Crystal & Symmetry & System & Theory & Remark & Volume [Å^3/atom] & measured \\
\hline
KTlCr2F6 & Fm-3m & +1% biaxial strain in the (001) plane & AM05 & - & 14.6 & - \\
PbVH8 & Amm2 & - & DFT-PBE & not the ground state & 9.5 & - \\
Ru2Co3Au3 & P4mm & [100] axis strained uniaxially by -1% & DFT-PBEsol & - & 13.8 & - \\
cubic BaTiO3 & Pm-3m & +0.75% biaxial strain in the (001) plane & DFT-PBEsol & - & 12.8 & unstrained BaTiO3 (Pm-3m): volume = 12.86 Å³/atom (diffraction) \\
YCo4Sb2 & P42/mnm & - & DFT-PBE & - & 16.3 & - \\
WSTe & P-3m1 & - & PBE+D3(BJ) & - & 20.7 & - \\
Nd3MnBi5 & P63/mcm & - & DFT-PBE & - & 29.3 & volume = 28.09 Å³/atom (193 K, diffraction) \\
GeC & Pm & +1% uniaxial strain along [100] & DFT (r2SCAN) & - & 12.6 & - \\
orthorhombic calcium dihydride & - & - & PET-OMAD-S (machine-learned potential) & - & 11.4 & volume = 11.98 Å³/atom (diffraction) \\
gallium(III) nitride (GaN) & P63/mmc & - & LAK & - & 9.8 & GaN (P63mc): volume = 11.52 Å³/atom (diffraction) \\
BC8 elemental tin & - & [001] axis strained uniaxially by +2% & PET-MAD-S 1.6 (machine-learned potential) & - & 32.5 & unstrained Sn (I41/amd): volume = 27.05 Å³/atom (diffraction) \\
MgAu3 & P63/mmc & - & DFT-PBEsol & - & 16.9 & MgAu3 (Cmcm): volume = 16.92 Å³/atom (diffraction) \\